Calculated properties

When 1T-SnS2 is calculated with rev-vdW-DF2 (remark: without LO-TO splitting), the top optical phonon is 328 cm⁻¹. When SnS2 (P-3m1) is measured, the highest zone-centre phonon is 339 cm⁻¹ (single crystal, room-temperature far-infrared reflectivity).

We ran DFT (r2SCAN) on WV2Ru5 (space group Fmm2) and found that its density is 11.87 g/cm³, its mean distance to the nearest neighbour is 2.542 Å, its lattice constant a is 5.551 Å, its lattice constant b is 8.661 Å, its lattice constant c is 9.212 Å and its mean distance from the V site to its 12 nearest neighbours is 2.705 Å.

We ran rev-vdW-DF2 on LaRuGeSi2 (space group Fmm2) and found that its computed band gap is 0.00 eV.

When BaCaMg6La4 (space group I4/mmm, no. 139) is calculated with PET-OMat-S (machine-learned potential), the shear modulus (Hill average) is 15.58 GPa, the Young's modulus (Hill average) is 39.32 GPa, the highest zone-centre vibration of the computed cell is 193.6 cm⁻¹, the energy of mixing from BaMg3La2 and CaMg3La2 in the P4/mmm structure is 4.170 meV/atom, the Poisson's ratio (Hill average) is 0.262 and the longitudinal speed of sound in a polycrystal is 3.610 km/s.

When NiBiTe (space group P3m1, no. 156) is calculated with BEEF-vdW, the volume is 25.3 Å³ per atom.

We ran DFT (r2SCAN) on Sr2OBrI (space group C2/m, no. 12) and found that its computed smallest direct gap is 4.116 eV.

When LiIrSe2 (space group P-3m1, no. 164) (lattice fixed to that of LiIrS2) is calculated with hybrid DFT (HSE06), the computed band gap is 1.50 eV.

We ran optPBE-vdW on Ge3Sn (space group P-4m2) and found that its energy of formation is 0.04 eV per atom.

We ran DFT (r2SCAN) on TaFeIr2 (space group I-4m2, no. 119) (lattice fixed to that of CrFeIr2) and found that its net moment is 0.70 μB per atom.

When RbK4CuO2Te (space group P4/mmm, no. 123) (lattice fixed to that of RbK4CuO2Se) is calculated with DFT (PBEsol) (remark: doubtful), the mean electronic relative permittivity is 3.530 and the long-wavelength refractive index (mean over directions) is 1.879.

When Sn7C (space group P-43m) (+1.5% shear strain between [001] and [110]) is calculated with PET-MAD-S 1.6 (machine-learned potential), the energy relative to the unstrained cell is 0.598 meV/atom and the shear stress is 0.419 GPa.

When MnSi4 (space group Im-3m, no. 229) (lattice fixed to that of MnGe4) is calculated with hybrid DFT (HSE06), the computed band gap is 0.00 eV.

We ran DFT (LDA) on Zr2WMo3N6 (space group P312, no. 149) and found that its volume is 10.4 Å³ per atom.

We ran DFT (r2SCAN) on Fr2AgBiBr3Cl3 (space group Fmm2, no. 42) and found that its mean distance from Br to its 2 nearest neighbours is 2.840 Å.

We ran DFT (PBEsol) on SnPo (space group F-43m, no. 216) and found that its computed band gap is 0.00 eV.

When SrSn2N2 (space group R-3m, no. 166) is calculated with rev-vdW-DF2, the elastic constant C13 is 27.37 GPa, the elastic constant C33 is 28.72 GPa, the elastic constant C44 is 24.00 GPa and the Poisson's ratio (Hill average) is 0.237.

When BN (space group P-6m2, no. 187) (+0.5% uniaxial deformation along [0001]) is calculated with DFT (r2SCAN), the computed band gap is 4.94 eV. In the lab, unstrained BN (P-6m2) shows an optical gap of 6.04 eV (deep-UV cryogenic micro-photoluminescence of the exciton).

When BaCaAg2Sn2 (space group Imm2, no. 44) (-1.5% biaxial strain parallel to (100)) is calculated with hybrid DFT (HSE06), the computed band gap is 0.00 eV.

When ScRh3 (space group Pm-3m) is calculated with WC, the density of states within about 0.2 eV of the Fermi level is 0.930 states/eV per atom and the mean Fermi velocity is 3.952 10⁵ m/s.

We ran r2SCAN+D3(BJ)-ATM on BeHg3S4 (space group I-42m, no. 121) (+1% biaxial strain parallel to (001)) and found that its energy relative to the unstrained cell is 0.875 meV/atom and its mean in-plane stress, positive in tension is 0.628 GPa.

We ran DFT (PBEsol) on NbMo2 (space group Fmmm, no. 69) and found that its density of states within about 0.2 eV of the Fermi level is 0.527 states/eV per atom, its mean Fermi velocity is 8.076 10⁵ m/s, its shear modulus (Hill average) is 104.2 GPa, its Young's modulus (Hill average) is 274.2 GPa, its Poisson's ratio (Hill average) is 0.316 and its longitudinal speed of sound in a polycrystal is 6.260 km/s.

We ran AM05 on CsLi2P (space group R-3m, no. 166) and found that its mean electron mass is 0.26 electron masses.

We ran DFT (r2SCAN) on β-HfMo2O8 (space group C2/c) (+2% biaxial strain in the (001) plane, other dimensions held) and found that its energy relative to the unstrained cell is 8.220 meV/atom and its mean in-plane stress, positive in tension is 4.864 GPa.

We ran PET-MAD-S 1.6 (machine-learned potential) on BAl4As4Sb (space group I-4m2) and found that its bulk modulus is 71 GPa.